* Si2SbAsTe5 [P3m1], P3m1 order with 30% unlike pairs: MACE-MPA-0 (machine-learned potential) (remark: doubtful: it includes the strain energy of another functional's geometry) formation energy 0.03 eV/atom
* LuPd₂Si₂ [I4/mmm, tetragonal]: PBEsol formation energy -0.94 eV/atom
* L10 NiCu: LDA formation energy 0.06 eV/atom
* Zr4Nb2CN5 [Pm]: SevenNet-l3i5 (machine-learned potential) formation energy -1.36 eV/atom
* TaRuC₂ [P-6, hexagonal]: MACE-MPA-0 (machine-learned potential) formation energy 0.43 eV/atom
* Sr2HfRuO6 [I4/m]: LDA (remark: doubtful: it includes the strain energy of another functional's geometry) formation energy -3.00 eV/atom
* MnGa4 [Im-3m]: PBEsol formation energy -0.20 eV/atom
* LiH₂AlCO₅ [Imma, orthorhombic]: MACE-MPA-0 (machine-learned potential) formation energy -2.01 eV/atom
* PtNiSTe [R3m]: r2SCAN+rVV10 (remark: doubtful: it includes the strain energy of another functional's geometry) formation energy -0.17 eV/atom
* NbPtSe₄ [P2/m, monoclinic]: PBE (remark: doubtful: it includes the strain energy of another functional's geometry) formation energy -0.46 eV/atom
* Fe₂Co₃Ni₃ [R-3m, rhombohedral]: PW91 (remark: doubtful: it includes the strain energy of another functional's geometry) formation energy 0.06 eV/atom
* Sr₂ZrTiO₆ [I4/m, tetragonal]: r2SCAN (remark: doubtful: it includes the strain energy of another functional's geometry) formation energy -3.56 eV/atom
* Cs2RbF3 [I4/mmm]: PBE formation energy -2.64 eV/atom
* Al5NP2As2 [R3m]: r2SCAN formation energy -0.62 eV/atom
* InAl3O6 [Cm]: PBE formation energy -2.52 eV/atom
* β-pyrochlore CsOs₂O₆: PBEsol formation energy -1.28 eV/atom
* PdAuAg₂ [Pmm2, orthorhombic]: PET-MAD-S 1.6 (machine-learned potential) formation energy -0.07 eV/atom
* KNbV2O8 [R-3]: PBE+U formation energy -2.57 eV/atom
* VMo2N3 [P-6m2]: SevenNet-0 (machine-learned potential) formation energy -0.63 eV/atom
* Ta₄VC₅ [R-3m, rhombohedral]: PBEsol formation energy -0.63 eV/atom
* Al₄Bi₂AsSb [P-42m, tetragonal]: rSCAN formation energy -0.18 eV/atom
* LiTaO₃ [P4/mbm, tetragonal]: WC (remark: doubtful: it includes the strain energy of another functional's geometry) formation energy -2.78 eV/atom; vs lab value: LiTaO3 (rhombohedral, R3c): formation enthalpy = -1416 kJ/mol (powder, 298 K, oxide melt solution calorimetry with thermochemical cycle)
* Ti₂TaNbSi₈ [Cm, monoclinic]: PBEsol formation energy -0.55 eV/atom
* Sn4GeSeTe4 [R3m]: PBEsol formation energy -0.27 eV/atom